First-principles data

Formula & Space group & Case & Method & Remark & Volume [Å³/atom] & experiment \\
\hline
ZnZr$_3$N & Pmmm, orthorhombic & - & HSE06 & - & 17.7 & - \\
Sr2Ga2Al2TeS7 & Cm & - & WC & - & 24.0 & - \\
Ga$_2$O$_3$ & R3m, rhombohedral & -1% equibiaxial strain in (0001) & PBEsol & - & 10.1 & unstrained Ga2O3 (C2/m): volume = 10.44 Å³/atom (273 K, diffraction) \\
BaAu$_2$GaGe & I$\bar{4}$m2, tetragonal & - & PBEsol+D3(BJ) & - & 21.8 & - \\
Ta$_3$Mo & Cmcm, orthorhombic & - & PBEsol & - & 17.0 & - \\
Co$_2$NbSi$_2$ & I4/mmm, tetragonal & - & mBEEF & - & 12.3 & - \\
Hf$_2$Cr$_3$Mn & R$\bar{3}$m, rhombohedral & - & r2SCAN & - & 14.4 & - \\
SrCuP & F$\bar{4}$3m, cubic & - & HSE06 & - & 23.6 & - \\
Hf$_2$Ge & I4/mcm, tetragonal & -1% equibiaxial strain in (001) & r²SCAN+SOC & - & 18.9 & - \\
rhombohedral BN & - & 3 GPa & GFN1-xTB (tight binding) & - & 8.1 & BN (F-43m) at ambient pressure: volume = 5.91 Å³/atom (diffraction) \\
MgLaAgSi$_2$ & F222, orthorhombic & - & HSE06 & - & 20.4 & - \\
SrHOI & P6$_3$mc, hexagonal & - & LDA & - & 21.0 & - \\
CGe & I2$_1$2$_1$2$_1$, orthorhombic & - & PET-MAD-S 1.6 (machine-learned potential) & - & 12.3 & - \\
BaSrCdB$_2$O$_6$ & Cm, monoclinic & - & r²SCAN+D3(BJ) & - & 12.9 & - \\
Mg$_2$ZnCd$_3$Se$_3$Te$_3$ & Cm, monoclinic & - & HSE06 & - & 30.2 & - \\
Mg3N2 & P63/mmc & -1.5% biaxial strain in the (0001) plane & HSE06 & - & 12.2 & - \\
K$_3$Ag$_3$P$_2$ & R$\bar{3}$m, rhombohedral & - & MACE-MPA-0 (machine-learned potential) & - & 27.3 & - \\
TiNiSi$_4$ & R$\bar{3}$m, rhombohedral & uniaxial strain ε = +0.75% along [11$\bar{2}$0] & LDA & - & 14.1 & - \\
YSc2AlN4 & Cmmm & +3.6% biaxial strain in the (010) plane & r2SCAN & - & 11.9 & - \\
CdGaBiSe & R3m & - & HSE06 & - & 30.5 & - \\
Nb$_2$N & P4$_2$/mnm, tetragonal & - & r2SCAN & - & 13.7 & - \\
ZnAl$_2$Se$_4$ & I$\bar{4}$2m, tetragonal & - & r2SCAN & - & 24.0 & ZnAl2Se4 (I-4): volume = 23.58 Å³/atom (diffraction) \\
MgV$_2$Cl$_6$ & C2/m, monoclinic & - & PET-OMat-S+D3(BJ) (machine-learned potential) & not the ground state & 21.2 & - \\
CuSn & P2$_1$/m, monoclinic & - & r²SCAN+rVV10 & - & 17.9 & CuSn (P63/mmc): volume = 19.33 Å³/atom (diffraction) \\